AgAuTe4 [P2/c] was studied in PBE, where its magnetization M equals 0.0 μB/atom.
Within r2SCAN+U, double perovskite MnNiO₆Y₂ is found to have a magnetization M of 0.5 μB/atom. Experiment gives it a saturation moment per atom of 0.485 μB (polycrystal, magnetisation at 5 K and 5 T).
Ca3Mg5Si4 [Pm] was studied in r2SCAN, where its magnetization M equals 0.0 μB/atom.
hexagonal intermetallic PaAu₂ [P6/mmm] was studied in r2SCAN, where its magnetization M equals 0.0 μB/atom.